{"compound": "NbPaLu2O8", "space_group": "I-4, no. 82", "method": "HSE", "cell volume per atom [Å3/atom]": 12.4}
{"compound": "spinel CdLu2Se4", "method": "r²SCAN", "high-frequency dielectric constant ε_∞ (r2SCAN)": 6.52}
{"compound": "AlPd4Ni", "space_group": "Cmmm, no. 65", "system": "(001) face", "method": "r²SCAN", "surface energy γ [J/m^2]": 1.74}
{"compound": "Ag18Ba3Cs2", "space_group": "R-3m, no. 166", "method": "r2SCAN+rVV10", "shear elastic modulus [GPa]": 11, "Young's modulus [GPa]": 29}
{"compound": "LaLuB2O6", "space_group": "R-3, no. 148", "method": "HSE", "calculated energy gap [eV]": 6.80}
{"compound": "SbP5", "space_group": "P2/m, no. 10", "method": "r2SCAN+rVV10", "crystal density [g/cm3]": 3.40, "energy relative to competing phases [meV atom⁻¹]": 81, "crystal binding energy relative to isolated atoms [eV per atom]": 3.34, "total DOS at the Fermi energy [per eV per atom]": 0.00}
{"compound": "PtScP", "space_group": "F-43m, no. 216", "method": "r²SCAN", "heat of formation [eV per atom]": -1.24}
{"compound": "Pd3Na2P", "space_group": "P4332, no. 212", "method": "RPBE", "remark": "−1.18 eV on another face", "ΔE_OH* (RPBE) [eV]": -0.90}
{"compound": "Sc2TiC2Bi2", "space_group": "R-3m, no. 166", "method": "r2SCAN+D4", "cell volume per atom [Å3/atom]": 18.8}
{"compound": "Lu2RuAl", "space_group": "Amm2", "method": "r²SCAN", "crystal density [g/cm3]": 9.46, "energy relative to competing phases [meV atom⁻¹]": 148, "crystal binding energy relative to isolated atoms [eV per atom]": 5.05, "total DOS at the Fermi energy [per eV per atom]": 0.67}
{"compound": "LaCuTe2", "space_group": "P21/c", "method": "HSE", "calculated smallest valence-to-conduction band separation at the same k-point [eV]": 1.21, "calculated band gap including spin-orbit coupling [eV]": 0.95}
{"compound": "IrFeO4", "space_group": "Cmmm, no. 65", "method": "r²SCAN", "shear elastic modulus [GPa]": 92, "Young's modulus [GPa]": 242}
{"compound": "Na3VO4", "space_group": "Imma", "system": "(101) surface", "method": "r²SCAN", "surface energy γ [J/m^2]": 0.33}
{"compound": "PbTe2O7", "space_group": "P212121, no. 19", "method": "r2SCAN+U", "heat of formation [eV per atom]": -1.14}
{"compound": "Nb2MoO6(SO4)2", "space_group": "P-1", "system": "(001) surface", "method": "r2SCAN+rVV10", "ionisation energy I at the semilocal level [eV]": 9.73, "E_vac − E_CBM (semilocal DFT) [eV]": 7.38}
{"compound": "Nb8Al7MnO31F", "space_group": "P1, no. 1", "system": "(100) face", "method": "r²SCAN", "surface energy γ [J/m^2]": 1.00}
{"compound": "Ca2Cu2Si", "space_group": "I4/mmm", "system": "(101) surface", "method": "r²SCAN", "remark": "perhaps lowered by a distortion", "surface energy γ [J/m^2]": 0.49}
{"compound": "MoWO6", "space_group": "P-6, no. 174", "method": "r2SCAN+U", "magnetic moment [μB/atom]": 0.00}
{"compound": "Al2ReTi3", "space_group": "P-3m1, no. 164", "method": "r²SCAN", "crystal density [g/cm3]": 6.86, "energy relative to competing phases [meV atom⁻¹]": 42, "crystal binding energy relative to isolated atoms [eV per atom]": 5.27, "total DOS at the Fermi energy [per eV per atom]": 0.68}
{"compound": "In17CmAs6Se36", "space_group": "P1, no. 1", "method": "r2SCAN+rVV10", "crystal density [g/cm3]": 5.53, "energy relative to competing phases [meV atom⁻¹]": 44, "crystal binding energy relative to isolated atoms [eV per atom]": 3.30}
{"compound": "Lu2CaO4", "space_group": "Cmcm, no. 63", "method": "r²SCAN", "magnetic moment [μB/atom]": 0.00}
{"compound": "Sn29Ni16La12Sr2Ba2Sb3", "space_group": "Cmm2, no. 35", "method": "GGA-PBEsol", "calculated energy gap [eV]": 0.00}
{"compound": "Al3Co7", "space_group": "C2/m, no. 12", "system": "(310) face", "method": "r²SCAN", "surface energy γ [J/m^2]": 2.46}
{"compound": "BiTe", "space_group": "R-3m, no. 166", "measured": "BiTe (P-3m1): volume 33.89 Å³/atom (diffraction)", "method": "r²SCAN", "cell volume per atom [Å3/atom]": 36.0}